| Crystal | Space group | Method | Result | lab value |
|---|---|---|---|---|
| zinc sulfate | P1̄ | DFT (r2SCAN) | ε_∞ (r2SCAN) 1.87 | - |
| NaBS₂O₈ | P222 | DFT (r2SCAN) | ΔE_f -1.69 eV atom⁻¹ | - |
| H2SiO2 | P4332 | DFT (r2SCAN) | ΔE_f -1.80 eV atom⁻¹ | - |
| Mn4Ni4PtZn | R-3m | DFT (r2SCAN) | ΔE_f -0.34 eV atom⁻¹ | - |
| RbMnO₂ | P2₁/c | r2SCAN+U+rVV10 | theoretical density 5.26 g/cc | - |
| Li4Ag2F11 | Amm2 | DFT (r2SCAN) | site magnetic moment (max.) 0.38 Bohr magnetons; spontaneous magnetization 0.00 T; energy advantage of parallel spin alignment over the best alternative arrangement -32 meV per magnetic atom | - |
| (NS2Cl4)2(SO4) | P1 | r2SCAN+D4 | theoretical density 2.16 g/cc | - |
| K₃NaSn₂O₆ | C2/m | r2SCANh | calculated band gap 4.26 eV | - |
| sodium gallate | Fd3̄m | DFT (r2SCAN) | magnetic moment 0.00 μ_B/atom | - |
| LiLaGe | Pnma | hybrid DFT (HSE06) | magnetic moment 0.00 μ_B/atom | - |
| CrCoSi | P3m1 | DFT-PBEsol | ΔE_f -0.40 eV atom⁻¹ | - |
| BaSnS₂ | Cc | r2SCAN+rVV10 | first-step mass loss due to S release 10.0 % | - |
| Cu₃Se₂S₆ | R3̄ | r2SCAN+rVV10 | mean atomic volume 18.1 Å3/atom | - |
| RbGeF₃ | R3c | DFT (r2SCAN) | theoretical density 3.54 g/cc; energy relative to the most stable decomposition products 97 meV per atom; E_coh per atom 4.06 eV atom⁻¹ | - |
| AgCd2ScTe4 | R3m | DFT (r2SCAN) | ΔE_f -0.71 eV atom⁻¹ | - |
| cesium iodate | Pmn2₁ | DFT (r2SCAN) | mean atomic volume 20.6 Å3/atom | CsIO3 (R3m): volume 20.37 Å³/atom (296 K, diffraction) |
| B4CO4 | Cc | DFT (r2SCAN) | theoretical density 3.27 g/cc; energy relative to the most stable decomposition products 64 meV per atom; E_coh per atom 6.71 eV atom⁻¹ | - |
| CuVOF₅ | P4 | r2SCAN+U+rVV10 | calculated minimum direct energy gap 1.20 eV | - |
| CrRuP₄ | P2/m | hybrid DFT (HSE06) | calculated band gap 0.77 eV | - |
| KNiAuF₆ | I4̄m2 | r2SCAN+U | calculated minimum direct energy gap 1.05 eV | - |
| Na2CdS2 | P21/c | r2SCAN+rVV10 | magnetic moment 0.00 μ_B/atom | - |
| barium disilicate | Pmn2₁ | DFT (r2SCAN) | ΔE_f -3.17 eV atom⁻¹ | BaSi2O5 (Pnma): formation enthalpy -609 kcal/mol, or -3.301 eV/atom (298 K) |
| boron oxide | Cmcm | r2SCAN+rVV10 | bulk modulus B 60 GPa | B2O3 (amorphous, glass): bulk modulus 14.2 GPa (ultrasonic) |
| LiV₄NS₄ | R3̄m | DFT (LDA) | ΔE_f -1.22 eV atom⁻¹ | - |
| magnesium telluride | F4̄3m | HSEsol | calculated band gap 3.25 eV | band gap 3.5 eV (quoted in the Experimental column of Table 1) |
| KB₂H₇ | C2 | DFT-PBE | calculated band gap 5.90 eV | - |
| ScIrZn₂ | Fm3̄m | DFT (r2SCAN) | ΔE_f -0.53 eV atom⁻¹ | - |
| Li₂CdCl₄ | P2₁/m | r2SCAN+rVV10 | magnetic moment 0.00 μ_B/atom | - |
| UPd₄Au | F4̄3m | DFT-PBE | calculated band gap 0.00 eV | - |
| Ba₃In₂W₂O₁₂ | P4̄m2 | DFT (r2SCAN) | ΔE_f -2.59 eV atom⁻¹ | - |
| delta-AuSn | P63/mmc | DFT (r2SCAN) | magnetic moment 0.00 μ_B/atom | - |
| Bi₂InGaO₆ | Pm | r2SCAN+rVV10 | theoretical density 8.13 g/cc; energy relative to the most stable decomposition products 51 meV per atom; E_coh per atom 4.39 eV atom⁻¹ | - |